{"compound": "Li₂La₂Co₁₅", "space_group": "No. 166", "method": "r2SCAN meta-GGA", "elongation ratio of the Wulff shape": 1.009, "flatness of the crystal's equilibrium form": 1, "fraction of the Wulff shape covered by the predominant {hkl} family [%]": 29, "mean surface energy of the equilibrium morphology [J/m2]": 1.74, "energy of formation of a 5 nm nanocrystal [eV atom⁻¹]": 0.205, "sphericity Ψ of the equilibrium particle shape": 0.98}
{"compound": "ZnScGaO₄", "space_group": "No. 160", "method": "DD-r2SCANH with spin-orbit coupling", "smallest vertical gap relative to the band gap E_g, both from DD-r2SCANH [eV]": 0.00}
{"compound": "Ag₂HgSiSeS₃", "space_group": "No. 8", "system": "neutral V(Ag), Ag-rich conditions", "method": "r2SCAN meta-GGA", "formation enthalpy [eV]": 0.57}
{"compound": "R-phase Mg₂₃Al₃₀", "method": "r2SCAN meta-GGA", "magnetic moment per atom [μB/atom]": 0.00}
{"compound": "CdGaPS", "space_group": "R3m", "method": "r2SCAN meta-GGA", "volume per atom [Å3/atom]": 23.6}
{"compound": "ordered AlSb₀.₅P₀.₅", "space_group": "No. 122", "method": "G0W0 with spin-orbit coupling", "theoretical band-gap energy [eV]": 1.98}
{"compound": "TiMoAl6", "space_group": "P4/mmm", "system": "(112) surface", "method": "RPA, on RPBE's structures", "RPA adsorption energy of CO [eV]": -1.52}
{"compound": "Tm₂MnGe₄O₁₂", "space_group": "No. 67", "method": "r2SCAN+U", "remark": "4f moments left out; the magnetic order is undecided", "largest local moment [μ_B]": 4.22, "saturation magnetization [T]": 0.00, "energy gain of the FM state over the most stable alternative spin configuration [meV per magnetic atom]": 0.0}
{"compound": "(102) Ca₂AgZn surface", "space_group": "No. 123", "method": "r2SCAN+rVV10", "work function φ [eV]": 3.03}
{"compound": "AlB2-type YB2", "space_group": "P6/mmm", "system": "(11-21) surface", "method": "r2SCAN+rVV10", "work function φ [eV]": 2.59}
{"compound": "HfPdGe", "space_group": "No. 62", "method": "r2SCAN meta-GGA", "theoretical band-gap energy [eV]": 0.00}
{"compound": "KFeP", "space_group": "P4/nmm", "method": "r2SCAN+rVV10", "volume per atom [Å3/atom]": 20.5}
{"compound": "L10 VIr", "space_group": "P4/mmm", "system": "no spin", "method": "r2SCAN meta-GGA", "volume per atom [Å3/atom]": 13.6, "expt.": "VIr (P4/mmm): volume 14.00 Å³/atom (diffraction)"}
{"compound": "La₂Si₃O₉", "space_group": "No. 15", "method": "HSE06 hybrid DFT", "theoretical direct band gap [eV]": 6.88, "density ρ [g/cc]": 3.83, "decomposition energy ΔE_d (compound minus competing phases) [meV/atom]": 66}
{"compound": "B2 NiZn", "system": "NM calculation", "method": "r2SCAN meta-GGA", "volume per atom [Å3/atom]": 11.6, "expt.": "NiZn (Pm-3m): volume 12.30 Å³/atom (diffraction)"}
{"compound": "MnV2O5", "space_group": "Cmcm", "system": "neutral V vacancy", "method": "r2SCAN+U", "change in net magnetic moment per vacancy [μ_B]": 5}
{"compound": "MgHg₂CdSe₄", "space_group": "No. 121", "system": "Coᵢ", "method": "the study of a defect (r2SCAN+rVV10, against HSE06's band edges)", "defect formation enthalpy at mid-gap E_F under the growth conditions most favourable to the defect [eV]": 0.55, "energy to form the interstitial from its elemental reservoir at a mid-gap Fermi level [eV]": 0.42}
{"compound": "(101) Sc₂Au₂Sn surface", "space_group": "No. 127", "method": "r2SCAN+rVV10", "surface energy γ [J/m2]": 1.51}
{"compound": "(102) ThCr2Si2-type SrPd₂Sb₂ surface", "space_group": "No. 139", "method": "r2SCAN+rVV10", "surface energy γ [J/m2]": 0.82}
{"compound": "zinc-blende GaSb", "space_group": "F-43m", "method": "the study of doping limits (r2SCAN, against HSE06's band edges)", "p-type doping limit relative to the valence band maximum [eV]": -0.84, "n-type doping limit (E_CBM − E_F) [eV]": -0.27, "larger of the n-type and p-type doping limits [eV]": -0.27}
{"compound": "rock-salt niobium monoxide", "space_group": "No. 225", "method": "r2SCAN meta-GGA", "density ρ [g/cc]": 7.98, "E_coh per atom [eV atom⁻¹]": 6.05, "Fermi-level density of states [per eV per atom]": 0.444, "expt.": "NbO (Pm-3m): cohesive energy 7.3 eV per atom (heat of atomization of crystalline solid); NbO (cubic, Pm-3m): density 7.3 g/cm³ (theoretical density)"}
{"compound": "Cu2HgSiSe4", "space_group": "Pmn21", "method": "r2SCAN meta-GGA", "formation energy per atom [eV atom⁻¹]": -0.35}
{"compound": "La₃Hg", "space_group": "No. 221", "method": "r2SCAN meta-GGA", "formation energy per atom [eV atom⁻¹]": -0.24}
{"compound": "BaMg₂In₆O₁₂", "space_group": "No. 174", "method": "the study of doping limits (r2SCAN, against HSE06's band edges)", "n-type doping limit (E_CBM − E_F) [eV]": 2.00, "p-type doping limit relative to the valence band maximum [eV]": 2.46}
{"compound": "ilmenite-type TiSnO3", "space_group": "R-3", "method": "r2SCAN+U+rVV10", "formation energy per atom [eV atom⁻¹]": -2.55}
{"compound": "(110) ordered W₀.₅Mo₀.₅ surface", "space_group": "No. 65", "method": "DFT (PBEsol)", "surface energy γ [J/m2]": 3.52}
{"compound": "Tl2ZrBr6", "space_group": "R-3", "system": "(0001) surface", "method": "band alignment in G0W0 (on r2SCAN's bands)", "G0W0 ionization potential [eV]": 8.21, "EA (G0W0, most stable surface) [eV]": 3.70}
{"compound": "Zr3TiO8", "space_group": "Fmm2", "system": "no spin", "method": "r2SCAN meta-GGA", "volume per atom [Å3/atom]": 11.1}
{"compound": "(321) vanadium surface", "space_group": "No. 229", "method": "r2SCAN meta-GGA", "work function φ [eV]": 4.22, "expt.": "V (Im-3m): work function 4.3 eV (bulk)"}
{"compound": "(010) Ta₂VS₆ surface", "space_group": "No. 8", "method": "r2SCAN+rVV10", "surface energy γ [J/m2]": 1.67}
{"compound": "Sn₂Se₅", "space_group": "No. 1", "method": "r2SCAN+rVV10", "formation energy per atom [eV atom⁻¹]": -0.16}
{"compound": "1T'-TaTe2", "space_group": "C2/m", "method": "r2SCAN+D4", "bulk modulus [GPa]": 37}